{"formula": "ZrIn3", "sg": "I4/mmm", "xc": "r2SCAN", "width of the hyperbolic range of photon energy [eV]": 0.00, "lightness L*": 82, "least plasma energy over polarisations [eV]": 2.95}
{"formula": "tetragonal Sr3RhSi", "sg": "P4/nmm, No. 129", "xc": "PBEsol", "net magnetic moment [μB per atom]": 0.00}
{"formula": "trigonal Ra2SrI6", "sg": "P-3m1, No. 164", "xc": "HSE06", "theoretical band gap [eV]": 4.40}
{"formula": "RbAuI3", "sg": "C2/m", "xc": "r2SCAN+rVV10", "formation energy [eV per atom]": -0.75}
{"formula": "tetragonal Ba2Au3Ge5", "sg": "P-4m2, No. 115", "xc": "a learned potential, at 300 K with vibrations, on a structure that the potential relaxed and DFT didn't", "volume at 300 K with vibrations by a learned potential [Å³ per atom]": 22.38}
{"formula": "tetragonal LiPbF3", "sg": "P4mm, No. 99", "xc": "r2SCAN", "formation energy [eV per atom]": -2.79}
{"formula": "monoclinic WOSCl6", "sg": "C2, No. 5", "xc": "HSE06", "theoretical band gap [eV]": 1.34}
{"formula": "trigonal Li3BiBr3Cl3", "sg": "P31m, No. 157", "xc": "r2SCAN", "formation energy [eV per atom]": -1.52}
{"formula": "Hf2Zn", "sg": "I4/mmm", "xc": "isotropic Eliashberg theory in PBEsol", "superconducting temperature by isotropic Eliashberg theory [K]": 0.6}
{"formula": "InGa3Se4", "sg": "R3m", "xc": "r2SCAN+rVV10 with independent particles and HSE06's gap, at long wavelengths", "long-wave birefringence by independent particles": 0.006, "long-wave refractive index by independent particles": 2.71}
{"formula": "MgBeW2N4", "sg": "R3m", "xc": "B3LYP", "volume [Å³ per atom]": 9.5}
{"formula": "rhombohedral Na2PbTeO6", "sg": "R-3, No. 148", "xc": "HSE06", "theoretical least direct gap [eV]": 1.97, "density [g/cm³]": 6.50}
{"formula": "monoclinic NbSBr2", "sg": "C2, No. 5", "xc": "r2SCAN+D4", "volume [Å³ per atom]": 26.9}
{"formula": "orthorhombic Y3Ru", "sg": "Pnma, No. 62", "xc": "r2SCAN", "spin polarisation of the current, negative for the minority spin [%]": 0.0, "lowest plasma frequency of any direction [eV]": 1.68, "highest plasma frequency of any direction [eV]": 1.94, "resistivity times mean free path [10⁻¹⁶ Ω m²]": 36.8, "resistivity times mean free path, along the best axis [10⁻¹⁶ Ω m²]": 32.7, "resistivity times mean free path, along the worst axis [10⁻¹⁶ Ω m²]": 45.7}
{"formula": "orthorhombic Hf3CON", "sg": "Imm2, No. 44", "xc": "PBE", "density [g/cm³]": 13.15, "energy above competing phases [meV/atom]": 108, "cohesive energy [eV/atom]": 7.58, "states at Fermi level [per eV per atom]": 0.31}
{"formula": "orthorhombic NaSbTe2", "sg": "Fdd2, No. 43", "xc": "the Wannier-Mott model (on r2SCAN's masses and permittivity)", "radius of the exciton by the Wannier-Mott model [Å]": 51.9, "binding energy of the exciton by the Wannier-Mott model [eV]": 0.011}
{"formula": "orthorhombic LaSn", "sg": "Cmcm, No. 63", "xc": "r2SCAN", "plasma energy in r2SCAN [eV]": 2.89, "resistivity at 300 K of a square wire 8 nm wide in r2SCAN [μΩ cm]": 41.9, "phonon-limited resistivity at 77 K by Ziman's formula in r2SCAN [μΩ cm]": 12.37, "rise of the phonon-limited resistivity with temperature at 300 K in r2SCAN [% per K]": 0.35, "Drude lifetime of the electrons at 300 K in r2SCAN [fs]": 9.6, "ratio of the highest to the lowest resistivity by direction in r2SCAN": 5.82}
{"formula": "cubic BaSbO3", "sg": "Pm-3m, No. 221", "xc": "PET-OMAD, harmonic (on a structure that the potential relaxed and DFT didn't)", "lowest optical phonon at Γ (negative if imaginary) by a learned potential [cm⁻¹]": 92, "highest phonon at Γ without the LO shift by a learned potential [cm⁻¹]": 387, "lowest phonon among the waves that double the cell (negative if imaginary) by a learned potential [cm⁻¹]": -567, "most imaginary phonon (negative, or 0 if there is none) by a learned potential [cm⁻¹]": -567, "top of the phonon spectrum by a learned potential [cm⁻¹]": 474, "frequency of the octahedra's tilt (negative if imaginary) by a learned potential [cm⁻¹]": -43, "experiment": "BaSbO3 (breathing-distorted cubic perovskite, Fm-3m): highest zone-centre phonon = 672 cm⁻¹ (powder, Raman scattering)"}
{"formula": "half-Heusler TiIrAs", "sg": "F-43m, No. 216", "xc": "r2SCAN+rVV10", "formation energy [eV per atom]": -0.95}
{"formula": "hexagonal CaNi4B", "sg": "P6/mmm, No. 191", "xc": "r2SCAN", "formation energy [eV per atom]": -0.28}
{"formula": "monoclinic BaSnS2", "sg": "P21/c, No. 14", "xc": "r2SCAN+rVV10", "formation energy [eV per atom]": -1.49}
{"formula": "hexagonal Dy2NiAs2", "sg": "P63/mmc, No. 194", "xc": "r2SCAN", "lowest plasma frequency of any direction [eV]": 1.60, "highest plasma frequency of any direction [eV]": 2.25, "root-mean-square Fermi velocity [10⁵ m/s]": 3.87, "resistivity times mean free path [10⁻¹⁶ Ω m²]": 48.0, "resistivity times mean free path, along the best axis [10⁻¹⁶ Ω m²]": 41.4, "resistivity times mean free path, along the worst axis [10⁻¹⁶ Ω m²]": 70.6}
{"formula": "cubic KBaAlF6", "sg": "F-43m, No. 216", "xc": "r2SCAN", "volume [Å³ per atom]": 14.4}
{"formula": "tetragonal Cs2AgBiBr6", "xc": "r2SCAN+rVV10", "hole mass in the heaviest direction [mₑ]": 0.96, "holes' distance to the next band at their edge [eV]": 0.70, "electrons' least distance to the next band, among the states near their edge [eV]": 1.88, "holes' least distance to the next band, among the states near their edge [eV]": 0.58, "greatest mass of either carrier in any direction [mₑ]": 0.96, "greater of the two carriers' density-of-states masses [mₑ]": 0.91}